compound & symmetry & case & experimental value & functional & remark & result \\
\hline
Cd2HgZnS4 & R3m & - & - & HSE & doubtful: it includes the strain energy of another functional's geometry & ΔH$_f$ -0.64 eV per atom \\
TiN & R3m & - & TiN (Fm-3m): volume = 9.49 Å³/atom (diffraction) & optB88-vdW & - & average volume per atom 9.7 Å^3/atom \\
Cu2CdSiO4 & C2/m & - & - & SevenNet-l3i5 (machine-learned potential) & - & shear modulus (VRH average) 46.23 GPa; Young's modulus E in the Hill approximation 125.0 GPa; VRH Poisson's ratio 0.351; speed of sound (longitudinal, polycrystalline) 5.959 km s⁻¹; aggregate shear-wave velocity V$_S$ 2.852 km s⁻¹; Debye characteristic temperature from elastic data 415.8 K \\
CdMg$_4$S$_4$Se & I$\bar{4}$m2 & (110) biaxial strain, ε = -4.5% & - & HSE & - & calculated band gap E$_g$ 3.59 eV \\
WP$_2$ & Cmc2$_1$ & (001) biaxial strain, ε = +1% & - & r²SCAN & - & D(E) averaged from about 0.2 eV below to about 0.2 eV above E$_F$ 0.177 states/eV per atom; E$_{strain}$ 3.833 meV/atom; mean in-plane normal stress in the tension-positive convention 4.054 GPa \\
HfPdAgCd & F$\bar{4}$3m & - & - & PET-OMAD-S (machine-learned potential) & - & shear modulus (VRH average) 34.76 GPa; Young's modulus E in the Hill approximation 95.89 GPa; second-order elastic constant C$_{11}$ 148.8 GPa; second-order elastic constant C$_{12}$ 124.2 GPa; second-order elastic constant C$_{44}$ 67.34 GPa; VRH Poisson's ratio 0.379 \\
AuCuAl$_2$Se$_4$ & I$\bar{4}$ & - & - & SevenNet-l3i5 (machine-learned potential) & - & second-order elastic constant C$_{44}$ 22.37 GPa; VRH Poisson's ratio 0.368; speed of sound (longitudinal, polycrystalline) 3.923 km s⁻¹; aggregate shear-wave velocity V$_S$ 1.792 km s⁻¹; Debye characteristic temperature from elastic data 209.8 K \\
Hf$_2$Ti$_2$P & P$\bar{3}$m1 & - & - & GGA-PBEsol & - & shear modulus (VRH average) 28.53 GPa; Young's modulus E in the Hill approximation 79.02 GPa; second-order elastic constant C$_{11}$ 142.3 GPa; second-order elastic constant C$_{12}$ 112.6 GPa; second-order elastic constant C$_{13}$ 83.98 GPa; second-order elastic constant C$_{33}$ 181.8 GPa \\
Sb$_3$AsO$_4$F$_4$ & P1 & - & - & HSE06+D3(BJ) & doubtful: it relaxed to a cell whose proportions differ from the given one's by over 8% & average volume per atom 16.8 Å^3/atom \\
AuCuGa$_2$Te$_4$ & I$\bar{4}$2m & - & - & HSE & - & ΔH$_f$ -0.36 eV per atom \\
HfNb & P2$_1$/m & - & HfNb (phase not stated): band gap = 0 eV (a metal, no gap) & GGA-PBEsol & - & calculated band gap E$_g$ 0.00 eV \\
GaAs & P6$_3$/mmc & - & GaAs (cubic, F-43m): bulk modulus = 75 GPa & r²SCAN & - & bulk modulus K 80 GPa \\
KAgGa$_2$S$_4$ & I$\bar{4}$2m & - & - & mBEEF & doubtful & hole effective mass (harmonic mean over directions) 1.921 m_e \\
Sr$_4$HfPbO$_8$ & P2/m & sheared by +6.75% between the [001] and [010] axes & - & evGW0@PBEsol & - & calculated min. direct gap 3.247 eV \\
BiSb$_3$STe$_5$ & Pm & - & - & r²SCAN+D3(BJ) & - & lowest optical phonon frequency at Γ (imaginary shown as negative) 34.08 cm⁻¹ \\
CsVN$_2$ & Fd$\bar{3}$m & - & - & r²SCAN & - & ΔH$_f$ -0.97 eV per atom \\
Mg2CdZn2O5 & R3m & - & - & HSEsol+SOC & - & calculated min. direct gap 2.116 eV; hole effective mass (harmonic mean over directions) 0.951 m_e \\
CuAl$_5$ & Pmmm & fixed AgAl$_5$ cell & - & vdW-DF-cx & - & D(E) averaged from about 0.2 eV below to about 0.2 eV above E$_F$ 0.354 states/eV per atom \\
Cs$_2$Mg$_2$SbBi & P4mm & - & - & r²SCAN & - & average volume per atom 37.7 Å^3/atom \\
Ti$_6$Sn$_2$O & Fm$\bar{3}$m & - & - & GGA-PBEsol & without LO-TO splitting & highest Γ-point phonon frequency 458 cm⁻¹ \\
KHg$_2$AlS$_4$ & I222 & at 1 GPa & - & GGA-PBEsol & without LO-TO splitting & highest Γ-point phonon frequency 439 cm⁻¹ \\
MgLa$_2$SiO$_6$ & R$\bar{3}$ & - & - & LMBJ & - & hole effective mass (harmonic mean over directions) 1.964 m_e \\
D022 VAl$_3$ & I4/mmm & +0.8% uniaxial strain parallel to [100] & - & MACE-MPA-0 (machine-learned potential) & without LO-TO splitting & highest Γ-point phonon frequency 328 cm⁻¹ \\
CdZn$_3$Se$_2$Te$_2$ & Cm & - & - & GGA-PBEsol & doubtful & static dielectric constant 11.1 \\